Calculated properties

ScZrPS (P4/mmm) / r²SCAN / formation energy: -1.78 eV/atom
YNiSi (I41md) / r²SCAN / share of sunlight that a flat surface absorbs: 40 % / plasmonic quality −ε1/ε2 at 633 nm: 0.56 / reflectance at 633 nm: 62 % / contrast of the reflectance between polarisations at 633 nm: 18 points / ratio of the second-greatest to the greatest of the three principal plasma energies: 1
BaBiSb (P21/m) / r2SCAN+rVV10 / plasmonic quality −ε1/ε2 at 633 nm: 0.00 / reflectance at 633 nm: 47 % / transmittance of daylight through a film 10 nm thick: 25 % / contrast of the reflectance between polarisations at 633 nm: 16 points
KSrP (Pnma) / perturbation theory for the dielectric response (r2SCAN) / electronic permittivity behind the polarons: 5.34
ScRh3H4 (P-43m) / r²SCAN / net magnetic moment: 0.00 μB/atom
NbSeS2 (P21/m) / r2SCAN+rVV10, from the optical spectrum / plasma energy of the free electrons: 4.70 eV
Ruddlesden-Popper Rb3Cd2Cl7 / r²SCAN / electronic permittivity: 2.82
strontium chlorate (Fdd2) / r2SCAN+rVV10 / net magnetic moment: 0.00 μB/atom
LaPt (R-3), no spin / r²SCAN / formation energy: -1.19 eV/atom; vs experiment: LaPt (Cmcm): formation enthalpy -199 kJ/mol (298 K, high temperature calorimetry)
thallium triiodide (R-3m) / r²SCAN / electronic permittivity: 7.18
LaZn2 (Imma) / linear response in PBEsol / electron-phonon coupling λ: 0.81
Li2CaPd2O4 (C2/m) / r²SCAN / formation energy: -1.65 eV/atom
orthorhombic sodium perchlorate / r²SCAN / formation energy: -0.65 eV/atom; vs experiment: formation enthalpy -92.18 kcal/mol (orthorhombic, 298 K)
CaBeGe (P4/nmm) / r²SCAN / formation energy: -0.45 eV/atom
BaBiS2F (P21/m) / r2SCAN+rVV10 / density: 5.71 g/cm³ / cohesive energy: 4.37 eV/atom
Lu2Ni2Al (Immm) / r²SCAN / spin polarisation of the current, negative for the minority spin: 0.0 % / lowest plasma frequency of any direction: 2.82 eV / highest plasma frequency of any direction: 5.59 eV / resistivity times mean free path: 13.9 10⁻¹⁶ Ω m² / resistivity times mean free path, along the best axis: 9.3 10⁻¹⁶ Ω m² / resistivity times mean free path, along the worst axis: 27.3 10⁻¹⁶ Ω m²
Sr2GaN2I (R-3m) / r2SCAN+rVV10 / volume: 25.2 Å³/atom
Ruddlesden–Popper Cs2SnI2Cl2 / r2SCAN+rVV10, averaged at 300 K / mean hole mass: 0.28 mₑ
SmCo2N2 (I4/mmm), nonmagnetic calculation / r²SCAN / formation energy: -0.22 eV/atom
Li2HgSnTe4 (I-4), temperature: 300, carriers: electrons, doping: 19 / r2SCAN's bands with HSE06's correction to the gap (with spin-orbit coupling) / computed band gap with spin-orbit coupling: 1.49 eV
strontium hexafluoroplumbate (R-3) / r²SCAN / volume: 13.5 Å³/atom; vs experiment: SrPbF6 (P42/mmc): volume 15.20 Å³/atom (diffraction)
LiAcCl4 (I41/a) / r2SCAN+rVV10 / volume: 25.9 Å³/atom
Sn3Ir2Te3 (R-3) / HSE06 / computed band gap: 0.63 eV
LiTiN3 (C2/m) / r2SCAN+D4 / strongest infrared line: 216 cm⁻¹ / strength of the strongest infrared line: 2415 km/mol per formula unit / strength per volume of all the infrared lines: 183.02 km/mol per Å³ / highest vibration at Γ, without the longitudinal shift: 2312 cm⁻¹
Ag2BeGeTe4 (I-4), gap: HSE06, wavelength: 589, thickness: 500 / r2SCAN+rVV10 with independent particles and HSE06's gap, where absorption reaches 1 per μm (remark: by direct transitions alone, 0.35 eV above the indirect gap) / photon energy at which absorption reaches 1 per μm: 1.36 eV
KBaAlF6 (F-43m) / r²SCAN / density: 4.06 g/cm³ / energy above competing phases: 2 meV/atom / cohesive energy: 5.16 eV/atom
Ti4Mo2HgIn (Pmmm) / r²SCAN / formation energy: -0.01 eV/atom
LiSnBr3 (R3c) / r2SCAN+rVV10 / largest coupling of a longitudinal thickness vibration: 33.9 % / largest longitudinal piezoelectric stress coefficient: 1.25 C/m² / largest transverse coefficient e31,f of a clamped film: 1.14 C/m² / largest harvesting figure e31,f²/ε: 5.5 GPa / hydrostatic piezoelectric coefficient: 58.3 pC/N / least principal strain coefficient in a field along the polar axis: 14.9 pC/N
Ca3Cu2FeN4 (P-4m2) / r²SCAN / net magnetic moment: 0.00 μB/atom
LiCu2 (R-3m) / optB86b-vdW / net magnetic moment: 0.00 μB/atom
PrP (Fm-3m) / scattering in proportion to the density of states in r2SCAN with spin-orbit coupling / Seebeck coefficient without doping at 300 K, with scattering in proportion to the density of states: -6 μV/K / Seebeck coefficient with 10²⁰ electrons per cm³ at 300 K, with scattering in proportion to the density of states: -8 μV/K / Seebeck coefficient with 10²⁰ holes per cm³ at 300 K, with scattering in proportion to the density of states: -4 μV/K
Bi2CdSnO6 (R3) / r2SCAN with spin-orbit coupling / spin splitting at the valence edge in r2SCAN: 6 meV / spin splitting at the conduction edge in r2SCAN: 339 meV / Rashba coefficient of the conduction edge in r2SCAN: 1.07 eV Å / share of the conduction edge's spins on one axis in r2SCAN: 68 % / overall share of the conduction edge's spins on one axis in r2SCAN: 68 %